Relaxed structures from a DFT study of C on O's site in SrBi2Ta2O9 (Cmc21)

They can include metastable forms and reference structures, such as a clean host or a free molecule. Learned potentials proposed many of the starting structures, and made any amorphous part.

A periodic cell (Bi16CO71Sr8Ta16), relaxed in DD-RSH-CAM with forces of up to 0.22 eV/Å left:
112
Lattice="0 0 -11.1166 0 11.1055 -5.5583 12.5713 -2.7764 0" pbc="T T T"
O 10.433 8.383 -15.497
O 1.667 8.377 -15.43
O 6.226 8.534 -15.134
O 12.555 3.941 -14.112
O 8.683 4.56 -14.141
O 3.891 7.318 -14.15
Ta 10.537 4.189 -14.007
Ta 2.059 6.953 -14.027
Sr 0.034 9.768 -13.997
Bi 5.04 3.972 -13.399
Bi 7.547 6.793 -13.39
Bi 4.989 9.556 -13.404
O 1.687 2.738 -12.654
O 10.532 2.74 -12.723
O 2.043 5.517 -12.733
O 10.897 5.531 -12.654
O 1.666 8.287 -12.656
O 10.49 8.294 -12.722
O 6.311 2.66 -12.418
O 6.333 5.413 -12.33
O 6.202 8.143 -12.345
O 8.69 1.015 -11.389
O 3.906 3.841 -11.434
O 8.67 6.585 -11.363
O 3.893 9.363 -11.392
O 0.022 4.384 -11.306
O 12.562 7.166 -11.288
Ta 2.048 9.728 -11.257
Sr 0.047 1.398 -11.175
Ta 10.522 1.378 -11.237
Ta 2.066 4.174 -11.233
Sr 0.006 6.934 -11.216
Ta 10.506 6.936 -11.222
Bi 7.536 -1.209 -10.703
Bi 7.505 4.355 -10.709
Bi 5.002 7.175 -10.671
Bi 4.882 1.578 -10.472
O 10.898 0.044 -9.89
O 2.158 0.056 -9.945
O 1.792 2.808 -9.877
O 10.509 2.817 -9.947
O 2.075 5.597 -9.942
O 10.888 5.585 -9.882
O 1.696 8.36 -9.876
O 10.517 8.372 -9.933
O 6.096 3.113 -9.66
O 6.381 0.2 -9.597
O 6.303 5.737 -9.574
O 6.201 8.507 -9.575
O 12.519 -1.597 -8.557
O 12.57 3.935 -8.558
O 8.687 4.567 -8.594
O 3.902 7.254 -8.56
O 8.686 -0.847 -8.545
Ta 10.503 4.174 -8.453
Ta 10.588 -1.372 -8.447
Ta 2.294 1.44 -8.418
Sr 0.038 4.166 -8.436
Ta 2.05 6.979 -8.448
Sr -0.001 9.728 -8.45
C 4.181 1.736 -8.076
Bi 4.926 4.265 -8.099
Bi 7.655 0.958 -7.933
Bi 7.604 6.675 -7.859
Bi 5.058 9.474 -7.854
O 5.291 2.155 -7.469
O 10.496 2.729 -7.168
O 2.028 5.516 -7.169
O 10.533 8.281 -7.167
O 1.979 -0.066 -7.15
O 10.906 -0.027 -7.09
O 1.647 2.756 -7.074
O 10.916 5.519 -7.099
O 1.676 8.309 -7.095
O 6.41 5.23 -6.864
O 6.395 -0.257 -6.796
O 6.251 8.094 -6.779
O 8.688 0.959 -5.813
O 3.902 3.869 -5.8
O 8.692 6.535 -5.827
O 3.905 9.299 -5.777
Sr 0.033 1.386 -5.695
Ta 10.519 1.386 -5.667
O 12.541 1.631 -5.735
Ta 2.097 4.148 -5.693
Sr 0.01 6.921 -5.673
Ta 10.531 6.946 -5.674
Ta 2.088 9.728 -5.651
O 0.004 9.983 -5.724
Bi 5.017 7.159 -5.05
Bi 7.538 -1.183 -5.048
Bi 7.626 4.408 -5.001
Bi 4.907 1.548 -4.948
O 2.095 0.043 -4.381
O 10.469 2.828 -4.378
O 2.034 5.614 -4.384
O 10.899 0.027 -4.308
O 1.7 2.812 -4.316
O 10.897 5.596 -4.322
O 6.238 2.939 -4.153
O 6.289 0.148 -3.975
O 6.388 5.759 -4.001
O 8.689 -1.039 -3.001
O 0.035 1.146 -2.997
O 3.905 1.76 -3.042
Ta 10.508 -1.366 -2.895
Ta 2.024 1.396 -2.885
Sr 0.017 4.189 -2.912
Bi 7.549 1.201 -2.279
O 2.077 -0.046 -1.601
O 10.928 -0.036 -1.541
O 6.4 -0.254 -1.248

A periodic cell (Bi16CO71Sr8Ta16, charge -1, net moment 1 μB), relaxed in DD-RSH-CAM:
112
Lattice="0 0 -11.1166 0 11.1055 -5.5583 12.5713 -2.7764 0" pbc="T T T"
O 10.473 8.372 -15.505
O 1.674 8.348 -15.448
O 6.244 8.474 -15.154
O 12.568 3.924 -14.118
O 8.685 4.564 -14.093
O 3.884 7.311 -14.129
Ta 10.494 4.18 -14.018
Ta 2.068 6.947 -14.025
Sr 12.566 6.94 -14.015
Bi 5.072 3.97 -13.446
Bi 7.555 6.733 -13.437
Bi 5.03 9.496 -13.443
O 1.68 2.734 -12.654
O 10.522 2.728 -12.725
O 2.04 5.5 -12.721
O 10.909 5.513 -12.657
O 1.662 8.283 -12.661
O 10.519 8.287 -12.729
O 6.341 2.686 -12.417
O 6.23 8.15 -12.355
O 6.337 5.405 -12.332
O 8.672 1.026 -11.38
O 8.687 6.615 -11.412
O 3.877 9.374 -11.411
O 12.563 1.596 -11.305
O 3.897 3.807 -11.346
O 12.567 7.162 -11.327
Sr 12.565 -1.401 -11.233
Ta 10.502 1.38 -11.238
Sr 12.567 4.134 -11.233
Ta 2.081 4.151 -11.242
Ta 10.51 6.926 -11.245
Ta 2.053 9.688 -11.234
Bi 7.536 -1.205 -10.669
Bi 7.542 4.341 -10.684
Bi 5.068 7.119 -10.641
Bi 4.976 1.547 -10.544
O 2.018 0.022 -9.939
O 10.864 0.032 -9.884
O 1.706 2.799 -9.867
O 10.495 2.816 -9.941
O 2.053 5.587 -9.941
O 10.876 5.578 -9.886
O 1.671 8.351 -9.885
O 10.531 8.363 -9.948
O 6.337 0.131 -9.569
O 6.302 2.963 -9.627
O 6.412 5.781 -9.611
O 6.206 8.544 -9.576
O 12.512 -1.63 -8.592
O 8.657 -1.005 -8.569
O 12.562 3.937 -8.554
O 3.881 7.323 -8.586
Ta 10.487 -1.375 -8.455
Sr 12.554 1.415 -8.466
C 4.003 1.797 -8.512
Ta 10.498 4.183 -8.455
O 8.674 4.557 -8.542
Ta 2.066 6.945 -8.456
Ta 1.988 1.375 -8.435
Sr 12.567 6.954 -8.449
Bi 7.553 1.169 -7.865
Bi 4.925 3.797 -7.925
Bi 7.557 6.708 -7.851
Bi 5.042 9.541 -7.867
O 2 -0.054 -7.168
O 10.506 2.725 -7.171
O 2.037 5.495 -7.171
O 10.511 8.28 -7.171
O 10.896 -0.035 -7.102
O 1.578 2.732 -7.089
O 10.898 5.514 -7.1
O 1.668 8.287 -7.102
O 6.322 -0.162 -6.798
O 6.305 2.651 -6.75
O 6.221 8.167 -6.793
O 6.367 5.47 -6.671
O 8.678 0.998 -5.832
O 3.846 3.74 -5.85
O 8.693 6.576 -5.795
O 12.562 7.172 -5.768
O 3.889 9.37 -5.81
Ta 10.505 1.381 -5.678
O 12.548 1.64 -5.749
Ta 2.033 4.139 -5.685
Sr 12.568 4.153 -5.668
Ta 10.511 6.936 -5.674
Ta 2.065 9.706 -5.681
Sr 12.547 -1.421 -5.65
Bi 7.502 4.359 -5.159
Bi 7.537 -1.183 -5.079
Bi 5.036 1.58 -5.123
Bi 5.08 7.088 -5.138
O 2.047 0.028 -4.385
O 10.476 2.816 -4.384
O 2.064 5.575 -4.383
O 10.891 0.033 -4.326
O 1.652 2.801 -4.32
O 10.897 5.582 -4.32
O 6.192 2.975 -4.053
O 6.351 0.203 -4.027
O 6.323 5.695 -3.976
O 8.685 -1.05 -3.07
O 3.885 1.751 -3.06
O 12.566 -1.623 -2.988
Ta 10.508 -1.383 -2.902
Ta 2.067 1.397 -2.904
Sr 12.567 1.407 -2.885
Bi 7.562 1.226 -2.298
O 2.048 -0.049 -1.613
O 10.882 -0.04 -1.546
O 6.414 -0.217 -1.279

A periodic cell (Bi16CO71Sr8Ta16, charge -2), relaxed in DD-RSH-CAM:
112
Lattice="0 0 -11.1166 0 11.1055 -5.5583 12.5713 -2.7764 0" pbc="T T T"
O 10.451 8.375 -15.513
O 1.684 8.364 -15.448
O 6.286 8.441 -15.161
O 8.686 4.567 -14.075
O -0.001 6.709 -14.122
O 3.886 7.298 -14.13
Ta 10.493 4.193 -14.019
Ta 2.076 6.95 -14.023
Sr 0.013 9.742 -14.012
Bi 5.058 3.949 -13.443
Bi 7.539 6.721 -13.436
Bi 5.044 9.534 -13.441
O 1.667 2.746 -12.664
O 10.518 2.738 -12.732
O 2.039 5.509 -12.723
O 10.918 5.523 -12.657
O 1.666 8.289 -12.66
O 10.503 8.288 -12.721
O 6.352 2.699 -12.411
O 6.236 8.156 -12.353
O 6.319 5.405 -12.317
O 8.675 1.042 -11.388
O 8.68 6.596 -11.406
O 3.884 9.413 -11.427
O 12.552 1.627 -11.324
O 3.885 3.817 -11.347
O 12.55 7.148 -11.29
Ta 2.055 9.715 -11.259
Sr 0 1.382 -11.213
Ta 10.51 1.391 -11.238
Ta 2.073 4.149 -11.237
Sr 0.003 6.929 -11.232
Ta 10.501 6.926 -11.24
Bi 7.512 4.328 -10.684
Bi 7.584 -1.233 -10.638
Bi 5.076 7.123 -10.647
Bi 4.935 1.494 -10.46
O 2.052 0.045 -9.941
O 10.864 0.051 -9.891
O 1.657 2.811 -9.888
O 10.491 2.827 -9.941
O 2.043 5.591 -9.938
O 10.863 5.577 -9.878
O 1.679 8.355 -9.89
O 10.516 8.366 -9.949
O 6.367 0.084 -9.557
O 6.3 2.937 -9.611
O 6.395 5.774 -9.607
O 6.219 8.539 -9.578
O 12.475 -1.628 -8.602
O 8.665 -0.984 -8.594
O 3.885 7.319 -8.595
Sr 12.567 1.409 -8.465
O 12.562 3.941 -8.549
Ta 10.494 4.186 -8.452
O 8.668 4.551 -8.52
Ta 2.071 6.96 -8.467
Sr 0.005 9.733 -8.461
Ta 10.523 -1.378 -8.45
Ta 2.118 1.412 -8.447
C 4.053 1.711 -8.429
Bi 7.553 1.157 -7.868
Bi 4.882 3.704 -7.943
Bi 5.06 9.562 -7.864
Bi 7.547 6.704 -7.843
O 10.505 2.729 -7.169
O 2.046 5.51 -7.165
O 10.528 8.285 -7.175
O 1.923 -0.06 -7.148
O 10.894 -0.028 -7.098
O 1.606 2.748 -7.101
O 10.908 5.52 -7.1
O 1.675 8.301 -7.103
O 6.34 -0.169 -6.78
O 6.22 8.168 -6.808
O 6.349 2.675 -6.695
O 6.351 5.508 -6.627
O 8.683 1.001 -5.834
O 12.553 1.643 -5.758
O 3.849 3.726 -5.819
O 8.697 6.594 -5.814
O 12.57 7.187 -5.754
O 3.896 9.395 -5.823
Sr -0.001 1.352 -5.682
Ta 10.508 1.386 -5.678
Ta 2.041 4.146 -5.691
Sr 0.004 6.939 -5.668
Ta 10.512 6.942 -5.676
Ta 2.074 9.717 -5.682
Bi 5.056 1.568 -5.155
Bi 7.47 4.327 -5.178
Bi 5.108 7.067 -5.151
Bi 7.557 -1.189 -5.066
O 2.05 0.033 -4.38
O 10.484 2.821 -4.384
O 2.06 5.582 -4.387
O 10.9 0.039 -4.328
O 1.641 2.807 -4.324
O 10.897 5.59 -4.324
O 6.358 0.192 -4.032
O 6.192 2.964 -4.045
O 6.312 5.674 -3.961
O 8.695 -1.053 -3.07
O 12.565 -1.624 -3
O 3.882 1.76 -3.049
Ta 10.523 -1.378 -2.905
Ta 2.067 1.406 -2.912
Sr 12.568 1.422 -2.887
Bi 7.563 1.233 -2.279
O 2.04 -0.035 -1.612
O 10.888 -0.032 -1.549
O 6.431 -0.222 -1.283

A periodic cell (Bi16CO71Sr8Ta16, charge +6), relaxed in r2SCAN with forces of up to 0.38 eV/Å left:
112
Lattice="0 0 -11.1166 0 11.1055 -5.5583 12.5713 -2.7764 0" pbc="T T T"
O 10.465 8.39 -15.476
O 1.737 8.36 -15.386
O 6.327 8.649 -15.196
O 8.638 4.581 -14.108
O 0.029 6.712 -14.059
O 4.004 7.365 -14.087
Ta 10.52 4.172 -13.971
Ta 2.121 6.952 -13.983
Sr 0.009 9.669 -13.986
Bi 5.129 4.198 -13.594
Bi 7.667 6.859 -13.509
Bi 5.012 9.578 -13.437
O 10.491 2.687 -12.722
O 2.16 5.462 -12.728
O 10.433 8.235 -12.718
O 1.733 2.682 -12.605
O 10.897 5.494 -12.605
O 1.732 8.274 -12.601
O 6.244 2.659 -12.392
O 6.364 5.523 -12.328
O 6.334 8.256 -12.333
Bi 4.62 1.44 -11.675
O 8.654 0.979 -11.392
O 3.972 3.66 -11.392
O 4.018 9.345 -11.358
O 0.049 4.374 -11.281
O 8.656 6.428 -11.288
O 0.018 9.969 -11.274
Sr 12.559 -1.41 -11.216
Ta 10.504 1.355 -11.214
Ta 2.119 4.155 -11.216
Sr 0.036 6.914 -11.205
Ta 10.567 6.934 -11.194
Ta 2.156 9.711 -11.235
Bi 7.61 -1.493 -11.128
Bi 7.715 4.502 -10.791
Bi 5.064 7.062 -10.837
O 2.151 0.072 -9.942
O 10.487 2.821 -9.938
O 2.203 5.597 -9.938
O 10.433 8.387 -9.92
O 10.87 0.009 -9.826
O 1.737 2.795 -9.824
O 10.922 5.579 -9.839
O 1.795 8.373 -9.835
O 6.278 5.564 -9.578
O 6.293 8.349 -9.587
O 5.814 0.984 -9.435
C 5.235 1.823 -8.654
O 8.654 4.582 -8.604
O 8.578 -0.985 -8.463
O 0.03 1.109 -8.473
O 3.97 1.867 -8.523
O 0.041 6.707 -8.528
Ta 10.428 -1.387 -8.431
Ta 1.937 1.383 -8.441
Sr 0.007 4.185 -8.427
Ta 10.509 4.164 -8.442
Ta 2.078 6.974 -8.441
O 4.025 7.189 -8.405
Sr 0.013 9.697 -8.404
Bi 4.97 9.364 -8.054
O 5.956 2.691 -7.99
Bi 7.648 6.683 -7.986
Bi 7.926 1.036 -7.874
Bi 4.69 4.66 -7.897
O 2.184 -0.091 -7.19
O 10.493 2.678 -7.176
O 2.108 5.451 -7.192
O 10.515 8.26 -7.153
O 10.886 -0.065 -7.07
O 10.874 5.489 -7.055
O 1.722 8.273 -7.054
O 1.724 2.708 -7.039
O 6.353 -0.022 -6.813
O 6.286 5.484 -6.776
O 6.386 8.258 -6.804
O 4.01 3.949 -5.87
O 8.653 1.019 -5.811
O 8.624 6.607 -5.774
O 3.971 9.311 -5.782
O 0.019 4.363 -5.688
Ta 10.525 6.917 -5.651
O 0.015 9.935 -5.708
Sr 12.569 -1.378 -5.626
Ta 10.556 1.389 -5.629
Ta 2.134 4.161 -5.65
Sr 0.027 6.93 -5.626
Ta 2.116 9.691 -5.635
Bi 7.502 -1.23 -5.165
Bi 7.659 4.471 -5.068
Bi 4.982 7.242 -5.076
Bi 4.941 1.491 -4.879
O 2.207 0.068 -4.404
O 10.475 2.837 -4.373
O 2.133 5.627 -4.379
O 10.837 0.019 -4.264
O 1.861 2.807 -4.274
O 10.869 5.576 -4.284
O 6.27 2.964 -4.072
O 6.245 0.05 -3.932
O 6.348 5.764 -3.921
O 0.053 1.131 -2.999
Ta 10.424 -1.375 -2.862
Ta 1.998 1.365 -2.879
O 8.576 -1.038 -2.822
O 4.033 1.633 -2.822
Sr 0.032 4.175 -2.849
Bi 7.66 1.205 -2.309
O 2.133 -0.089 -1.595
O 10.924 -0.066 -1.508
O 6.277 -0.111 -1.151

A periodic cell (Bi16CO71Sr8Ta16, charge +6), relaxed in r2SCAN with forces of up to 0.63 eV/Å left:
112
Lattice="0 0 -11.1166 0 11.1055 -5.5583 12.5713 -2.7764 0" pbc="T T T"
O 10.46 8.391 -15.479
O 1.737 8.361 -15.385
O 6.321 8.643 -15.185
O 8.639 4.575 -14.107
O 0.032 6.712 -14.061
O 3.999 7.373 -14.091
Ta 10.518 4.172 -13.973
Ta 2.115 6.952 -13.983
Sr 0.01 9.669 -13.981
Bi 5.125 4.198 -13.605
Bi 7.661 6.872 -13.514
Bi 5.003 9.577 -13.426
O 10.497 2.685 -12.725
O 2.159 5.46 -12.73
O 10.442 8.233 -12.719
O 1.736 2.681 -12.604
O 10.898 5.492 -12.604
O 1.731 8.268 -12.597
O 6.24 2.664 -12.409
O 6.363 5.528 -12.334
O 6.333 8.254 -12.336
Bi 4.621 1.44 -11.664
O 8.656 0.981 -11.393
O 3.973 3.671 -11.395
O 4.015 9.352 -11.364
O 0.053 4.363 -11.273
O 8.659 6.431 -11.285
O 0.021 9.965 -11.272
Sr 12.562 -1.405 -11.214
Ta 10.502 1.356 -11.216
Ta 2.125 4.157 -11.218
Sr 0.033 6.907 -11.204
Ta 10.567 6.928 -11.195
Ta 2.149 9.709 -11.234
Bi 7.595 -1.489 -11.125
Bi 7.707 4.508 -10.792
Bi 5.07 7.065 -10.843
O 2.146 0.069 -9.943
O 10.486 2.823 -9.94
O 2.209 5.604 -9.938
O 10.441 8.389 -9.928
O 10.869 0.013 -9.823
O 1.756 2.801 -9.819
O 10.919 5.58 -9.837
O 1.798 8.374 -9.832
O 6.275 5.572 -9.579
O 6.29 8.353 -9.587
O 5.834 0.996 -9.439
C 5.242 1.817 -8.646
O 8.653 4.577 -8.602
O 8.584 -0.986 -8.462
O 0.036 1.112 -8.486
O 3.984 1.826 -8.495
O 0.041 6.704 -8.527
Ta 10.435 -1.388 -8.433
Ta 1.938 1.381 -8.442
Sr 0.008 4.182 -8.43
Ta 10.505 4.165 -8.442
Ta 2.071 6.972 -8.438
O 4.019 7.2 -8.396
Sr 0.012 9.694 -8.404
Bi 4.959 9.349 -8.052
O 5.959 2.695 -7.983
Bi 7.645 6.677 -7.99
Bi 7.929 1.033 -7.858
Bi 4.684 4.648 -7.885
O 2.171 -0.097 -7.191
O 10.494 2.677 -7.178
O 2.11 5.45 -7.194
O 10.506 8.258 -7.156
O 10.885 -0.068 -7.068
O 10.874 5.485 -7.052
O 1.718 8.272 -7.051
O 1.727 2.706 -7.037
O 6.348 -0.016 -6.805
O 6.29 5.475 -6.775
O 6.382 8.253 -6.807
O 4.011 3.936 -5.87
O 8.656 1.022 -5.802
O 8.625 6.597 -5.774
O 3.967 9.304 -5.789
O 0.026 4.366 -5.695
Ta 10.524 6.917 -5.653
O 0.014 9.938 -5.708
Sr 0.002 1.395 -5.627
Ta 10.557 1.388 -5.63
Ta 2.134 4.161 -5.649
Sr 0.025 6.931 -5.623
Ta 2.114 9.692 -5.637
Bi 7.509 -1.219 -5.142
Bi 7.662 4.48 -5.066
Bi 4.975 7.25 -5.081
Bi 4.946 1.492 -4.88
O 2.206 0.071 -4.406
O 10.48 2.841 -4.377
O 2.142 5.629 -4.382
O 10.847 0.021 -4.264
O 1.856 2.809 -4.271
O 10.869 5.582 -4.28
O 6.272 2.971 -4.086
O 6.247 0.063 -3.929
O 6.351 5.771 -3.921
O 0.046 1.129 -2.995
Ta 10.427 -1.376 -2.866
Ta 1.992 1.363 -2.88
O 8.577 -1.034 -2.848
O 4.025 1.635 -2.818
Sr 0.031 4.178 -2.845
Bi 7.652 1.211 -2.318
O 2.136 -0.093 -1.603
O 10.919 -0.068 -1.509
O 6.274 -0.11 -1.163
